DFT results

orthorhombic Sr3In3Sn2 (space group Cmcm, no. 63) / r2SCAN / reflectance (450 nm): 58 % / reflectance (550 nm): 58 % / reflectance (633 nm): 55 % / reflectance (650 nm): 54 %
tetragonal MoO(AsO4) (space group P4/n, no. 85) / r2SCAN+U+rVV10 / mean Bader charge (Mo): 2.69 e / mean Bader charge (As): 2.91 e / mean Bader charge (O): -1.12 e
orthorhombic ZrNb2Sb (space group Cmcm, no. 63) / r2SCAN / elastic constant (C44): 51.2 GPa / elastic constant (C55): 105 GPa / elastic constant (C66): 46.4 GPa
rhombohedral K2Nd2IrO7 (space group R-3c, no. 167) / r2SCAN / mean Bader charge (K): 0.85 e / mean Bader charge (Nd): 2.19 e / mean Bader charge (Ir): 2.22 e / mean Bader charge (O): -1.18 e
Ca2YAgS4 (space group P2/m) / r2SCAN / calculated least direct gap: 1.73 eV
orthorhombic K3InP2 (space group Ibam, no. 72) / r2SCAN+rVV10 / bulk over shear modulus: 1.85 / longitudinal sound speed: 3.70 km/s / transverse sound speed: 2.07 km/s / mean sound speed: 2.31 km/s / Debye temperature: 219 K / minimum lattice thermal conductivity: 0.44 W/(m K)
triclinic CoTa2F12 (space group P-1, no. 2) / r2SCAN+U+rVV10 / elastic constant (C24): 0.6 GPa / elastic constant (C25): -0.9 GPa / elastic constant (C26): 0.7 GPa / elastic constant (C34): -0.6 GPa / elastic constant (C35): -3.2 GPa / elastic constant (C36): 1.8 GPa
orthorhombic Er2Pt (space group Pnma, no. 62) / r2SCAN / shear modulus: 26.9 GPa / Young's modulus: 72.6 GPa / Poisson ratio: 0.35 / density: 12.2 g/cm³ / hydrostatic bulk modulus: 80.0 GPa / universal anisotropy index: 0.41
Fr2LiSmI6 (space group Fm-3m) / r2SCAN+rVV10 (remark: 4f levels left out) / energy above hull: 0.0 meV/atom / density: 5.27 g/cm³ / formation energy with spin-orbit coupling: -1.638 eV/atom
tetragonal SrCuF4 (space group I41/a, no. 88) / r2SCAN / elastic constant (C11): 127 GPa / elastic constant (C12): 85.9 GPa / elastic constant (C13): 47.9 GPa / elastic constant (C33): 59.7 GPa / elastic constant (C44): 23.2 GPa / elastic constant (C66): 49.4 GPa
Co7Ni5 (space group Pmm2) / r2SCAN / nearest neighbours (Co–Co): 2.45 Å / nearest neighbours (Ni–Ni): 2.46 Å
orthorhombic Sc2TiPt3 (space group Immm, no. 71) / r2SCAN / nearest neighbours (Ti–Pt): 2.61 Å / nearest neighbours (Sc–Pt): 2.78 Å
tetragonal FeRh4Ir4 (space group I4/mmm, no. 139) / r2SCAN / formation energy: -0.05 eV/atom
CaLa3Y3Se8 (space group R-3m) / r2SCAN+rVV10 / wavelength (dip in reflectance): 510 nm / reflectance (dip in reflectance): 9 %
hexagonal LiMg(NH3)2(BH4)3 (space group P63/m, no. 176) / r2SCAN / gap slope with pressure: 194 meV/GPa / calculated gap slope with log volume: -3.39 eV / calculated least direct gap slope with log volume: -3.39 eV / hydrostatic bulk modulus: 17.5 GPa
Sc2Pt5Al (space group Pbam) / r2SCAN / resistivity times mean free path along worst axis: 22.7 ×10⁻¹⁶ Ω m²
rhombohedral NiPdPt2 (space group R-3m, no. 166) / r2SCAN / resistivity times mean free path along worst axis: 18.0 ×10⁻¹⁶ Ω m² / spin polarisation of current: -4 %
tetragonal ordered Mg0.8Zn0.2Pt (space group P4/mmm, no. 123) / r2SCAN / states at the Fermi level: 0.20 per eV per atom
C28H28N2O4 (space group P-1) / r2SCAN+rVV10 / mean Bader charge (C): 0.11 e / mean Bader charge (H): 0.08 e / mean Bader charge (O): -0.98 e / mean Bader charge (N): -0.70 e
LiGaSiO4 (space group Pna21) / r2SCAN / volume: 11.9 Å³/atom; vs lab value: LiGaSiO4 (R3): volume = 11.64 Å³/atom (diffraction)
monoclinic MgRuO4 (space group P2/c, no. 13) / HSE06 / calculated band gap: 1.40 eV
Sr2PdAu3Bi4 (space group P-4m2) / r2SCAN+rVV10 / quadrupole coupling size (Pd): 13.5 MHz / highest NQR line (Pd): 4.06 MHz
PdPt4Se8 (space group R-3m) / r2SCAN / mean Bader charge (Pd): 0.18 e / mean Bader charge (Pt): 0.18 e / mean Bader charge (Se): -0.11 e
rhombohedral NaIn2UBr6 (space group R3, no. 146) / r2SCAN+U / mean Bader charge (Na): 0.88 e / mean Bader charge (In): 0.75 e / mean Bader charge (U): 2.02 e / mean Bader charge (Br): -0.74 e
Bi4V2O11 (space group P-1) / r2SCAN+SOC / valence spin splitting: 0.00 meV / valence spin splitting coefficient α: 0.00 eV Å / conduction spin splitting: 0.00 meV / conduction spin splitting coefficient α: 0.00 eV Å
orthorhombic Bi3CoO7 (space group Ama2, no. 40) / HSE06 / calculated least direct gap: 1.36 eV / calculated band gap with spin-orbit coupling: 1.37 eV / calculated least direct gap with spin-orbit coupling: 1.37 eV
orthorhombic Sc2RhPdAl4 (space group Amm2, no. 38) / r2SCAN / field gradient Vzz (Rh): -3.29 ×10²¹ V/m² / field gradient's asymmetry (Rh): 0.11 / field gradient Vzz (Pd): -3.90 ×10²¹ V/m² / field gradient's asymmetry (Pd): 0.83 / quadrupole coupling size (Pd): 62.2 MHz / highest NQR line (Pd): 16.9 MHz
hexagonal BaY2Zn6 (space group P6/mmm, no. 191) / r2SCAN / resistivity times mean free path along worst axis: 19.2 ×10⁻¹⁶ Ω m²
orthorhombic BaMg7Al5 (space group Imm2, no. 44) / r2SCAN / mean Bader charge (Ba): 0.98 e / mean Bader charge (Al): -1.76 e
monoclinic PrCm5N6 (space group C2/m, no. 12) / r2SCAN / site moments without 4f moments (Pr): 0.07 μB
triclinic CaMn2(P2O7)2 (space group P1, no. 1) / r2SCAN+U / nearest neighbours (P–O): 1.49 Å / nearest neighbours (Mn–O): 1.86 Å / nearest neighbours (Ca–O): 2.26 Å
La2Rh2Sn3 (space group C2/m) / r2SCAN / states at Fermi level with spin-orbit coupling: 0.62 per eV per atom